Simulation summary

Calculations on Cs2CaVCl6 [Fm-3m, no. 225] with DFT (PBE) yield a maximum on-site magnetic moment of 2.44 μB, a μ_0M of 0.00 T and an energy gain of the FM state over the most stable alternative spin configuration of -3 meV per magnetic atom.

Calculations on TlDySe2 [R-3m, no. 166] with HSE06 hybrid DFT (remark: 4f levels left out) yield a calculated E_gap of 1.68 eV.

With HSE06 hybrid DFT, we obtain for barium imide [I4mm, no. 107] a calculated E_gap of 2.69 eV.

With HSE06 hybrid DFT, we obtain for MgSn2F6 [P21/c, no. 14] a calculated E_gap of 5.23 eV.

Calculations on CsTcH8 [P-62m, no. 189] with r2SCAN meta-GGA yield an average volume per atom of 12.2 A^3/atom.

Calculations on Lu2SbS3Br3 [P21/m, no. 11] with HSE06 hybrid DFT yield a calculated E_gap of 2.66 eV.

With r2SCAN+rVV10, we obtain for Cs2LiAsS4 [Fddd, no. 70] a total magnetic moment per atom of 0.00 μB/atom.

Experimentally, TiN (Fm-3m) has a volume of 9.49 Å³/atom (diffraction). With DFT (PBE), we obtain for titanium nitride an average volume per atom of 9.6 A^3/atom.

With r2SCAN+rVV10, we obtain for Mg2V2O5 [C2/m] an average volume per atom of 9.8 A^3/atom.

Calculations on NiCoCl4 [Imma, no. 74] with r2SCAN+U yield a maximum on-site magnetic moment of 2.68 μB, a μ_0M of 0.46 T and an energy gain of the FM state over the most stable alternative spin configuration of 3 meV per magnetic atom.

Calculations on AgReO4 [C2/m] with r2SCAN meta-GGA yield a high-frequency dielectric constant ε_∞ (r2SCAN) of 3.69.

With r2SCAN meta-GGA, we obtain for CsCrF4 [P-62m, no. 189] a ΔH_f of -3.16 eV atom⁻¹.